At the r²SCAN+rVV10 level, rhombohedral Ca3Ga2As2Te2 in #166 shows an E_form of -1.22 eV atom⁻¹.
At the HSE06 hybrid DFT level, orthorhombic MgIn2SiN4 in #31 shows an E_form of -0.56 eV atom⁻¹.
At the optB86b-vdW level, rhombohedral ZnSnBrF3 in #160 shows an E_form of -1.93 eV atom⁻¹.
Experimentally, YbAl3 (Pm-3m) has a formation enthalpy of -130 kJ/mol (powder, direct calorimetry). According to DFT (PBEsol), L12 YbAl3 has an E_form of -0.38 eV atom⁻¹.